Calculated properties

DFT (PBE) gives Ag₂TiMoO₆ in No. 123 an elastic modulus C44 of 56.17 GPa, a VRH Poisson's ratio of 0.313, a longitudinal sound speed in the polycrystalline material of 6.645 km/s, a polycrystalline transverse sound velocity of 3.470 km/s and a Debye temperature ΘD from the average sound velocity of 505.1 K.
Experiment gives ZnAg (Pm-3m) a C44 of 54.8 GPa (ultrasonic pulse-echo data of Matsuo 1980). DFT (PBEsol) predicts that B2 ZnAg has an elastic modulus C44 of 67.39 GPa and a VRH Poisson's ratio of 0.388.
PET-OMat-S (machine-learned potential) predicts that CoRuAl₂ in No. 123 has an elastic modulus C44 of 120.9 GPa.
As measured, unstrained AgMg (beta', Pm-3m) has a C44 of 49.4 GPa (single crystal, 200 K). PBEsol+D3(BJ) gives B2 AgMg in Pm-3m (on the lattice of AgCd) an elastic modulus C44 of 59.33 GPa.
PET-OMat-S (machine-learned potential) gives Hf₆BSn₂ in No. 189 an elastic modulus C44 of 83.71 GPa.
MACE-MPA-0 (machine-learned potential) predicts that Sc2LaAlO6 in R3 has an elastic modulus C44 of 53.35 GPa, a VRH Poisson's ratio of 0.318, a longitudinal sound speed in the polycrystalline material of 6.931 km/s, a polycrystalline transverse sound velocity of 3.582 km/s and a Debye temperature ΘD from the average sound velocity of 518.0 K.
DFT (PBEsol) predicts that Ca₂OsGaO₆ in No. 225 (remark: not the ground state) has an elastic modulus C44 of 71.06 GPa, a largest on-site spin moment of 1.066 μ_B, a VRH Poisson's ratio of 0.302, a longitudinal sound speed in the polycrystalline material of 6.731 km/s, a polycrystalline transverse sound velocity of 3.584 km/s and a Debye temperature ΘD from the average sound velocity of 529.3 K.
Experiment gives Au (Fm-3m) a C44 of 42.3 GPa. DFT (PBE) predicts that gold (Au) has an elastic modulus C44 of 26.56 GPa.
MACE-MPA-0 (machine-learned potential) predicts that WMo₂N₃ in No. 187 has an elastic modulus C44 of 205.0 GPa, a VRH Poisson's ratio of 0.288, a longitudinal sound speed in the polycrystalline material of 7.903 km/s, a polycrystalline transverse sound velocity of 4.311 km/s and a Debye temperature ΘD from the average sound velocity of 665.6 K.
PET-MAD-S 1.6+D3(BJ) (machine-learned potential) gives ordered MgS₀.₅Te₀.₅ in No. 156 an elastic modulus C44 of 16.06 GPa, a VRH Poisson's ratio of 0.326, a longitudinal sound speed in the polycrystalline material of 4.697 km/s, a polycrystalline transverse sound velocity of 2.387 km/s and a Debye temperature ΘD from the average sound velocity of 264.7 K.
PET-MAD-S 1.6 (machine-learned potential) predicts that AgCuIn₄ in No. 97 has an elastic modulus C44 of 8.02 GPa, a VRH Poisson's ratio of 0.392, a longitudinal sound speed in the polycrystalline material of 3.082 km/s, a polycrystalline transverse sound velocity of 1.300 km/s and a Debye temperature ΘD from the average sound velocity of 158.7 K.
In experiments on TiB2 (P6/mmm), the C44 is 260 GPa (single crystal, dynamic resonance), the Poisson's ratio is 0.1144 (ceramic, hot pressed, 98.9% TiB2, 1% void fraction), the longitudinal speed of sound is 11.3 km/s (ceramic, elastic shock wave velocity), the transverse speed of sound is 7.31 km/s (typical polycrystalline ceramic, density 4.48 g/cm3) and the Debye temperature is 1217 K (from elastic constants, resonant ultrasound spectroscopy). PET-OMAD-S (machine-learned potential) gives AlB2-type TiB2 in P6/mmm an elastic modulus C44 of 238.8 GPa, a VRH Poisson's ratio of 0.118, a longitudinal sound speed in the polycrystalline material of 11.17 km/s, a polycrystalline transverse sound velocity of 7.353 km/s and a Debye temperature ΘD from the average sound velocity of 1180 K.
SevenNet-0 (machine-learned potential) gives CrNbS2O10 in P4 an elastic modulus C44 of 35.52 GPa.
PET-OMAD-S (machine-learned potential) gives Pt₆TiSi₂ in No. 189 an elastic modulus C44 of 93.31 GPa.
SevenNet-0 (machine-learned potential) gives Mg₆S₄SeTe in No. 156 an elastic modulus C44 of 13.95 GPa, a VRH Poisson's ratio of 0.342, a longitudinal sound speed in the polycrystalline material of 5.065 km/s, a polycrystalline transverse sound velocity of 2.483 km/s and a Debye temperature ΘD from the average sound velocity of 282.4 K.
PET-OMat-S (machine-learned potential) gives FePtNi6 in P4/mmm an elastic modulus C44 of 120.8 GPa.
DFT (PBEsol) predicts that ZnRh in Pm-3m has an elastic modulus C44 of 120.7 GPa, a VRH Poisson's ratio of 0.316, a longitudinal sound speed in the polycrystalline material of 5.436 km/s, a polycrystalline transverse sound velocity of 2.817 km/s and a Debye temperature ΘD from the average sound velocity of 397.6 K.
DFT-LDA predicts that TiCu in No. 187 has an elastic modulus C44 of 48.57 GPa.
PET-OMAD-S (machine-learned potential) gives B₃NPAs in No. 156 an elastic modulus C44 of 128.1 GPa, a VRH Poisson's ratio of 0.239, an empirical Vickers hardness estimate of 16.89 GPa, a longitudinal sound speed in the polycrystalline material of 8.947 km/s, a polycrystalline transverse sound velocity of 5.242 km/s and a Debye temperature ΘD from the average sound velocity of 793.8 K.
SevenNet-0 (machine-learned potential) predicts that B6AsSb5 in P3m1 has an elastic modulus C44 of 38.82 GPa, a VRH Poisson's ratio of 0.335, an empirical Vickers hardness estimate of 6.643 GPa, a longitudinal sound speed in the polycrystalline material of 5.497 km/s, a polycrystalline transverse sound velocity of 2.736 km/s and a Debye temperature ΘD from the average sound velocity of 351.2 K.
When Pd (Fm-3m) is measured, the C44 is 71.2 GPa (0 K, adiabatic), the Poisson's ratio is 0.394 (fcc), the longitudinal speed of sound is 4372 m/s (polycrystal, 293 K), the transverse speed of sound is 1900 m/s, or 1.9 km/s (fcc) and the Debye temperature is 275 K (fcc, 298 K, calorimetric). DFT (PBEsol) predicts that Pd in Fm-3m has an elastic modulus C44 of 76.99 GPa, a VRH Poisson's ratio of 0.381, a longitudinal sound speed in the polycrystalline material of 4.761 km/s, a polycrystalline transverse sound velocity of 2.085 km/s and a Debye temperature ΘD from the average sound velocity of 287.2 K.
PET-MAD-S 1.6 (machine-learned potential) predicts that lithium indium telluride (LiInTe₂) in No. 156 has an elastic modulus C44 of 5.15 GPa, a VRH Poisson's ratio of 0.332, a longitudinal sound speed in the polycrystalline material of 2.736 km/s, a polycrystalline transverse sound velocity of 1.374 km/s and a Debye temperature ΘD from the average sound velocity of 143.2 K.
PET-OMat-S (machine-learned potential) gives ZrNb₄AlN₆ in No. 156 an elastic modulus C44 of 160.8 GPa.
PET-OMat-S (machine-learned potential) gives RbSn2PCl6 in P4/mmm an elastic modulus C44 of 5.51 GPa.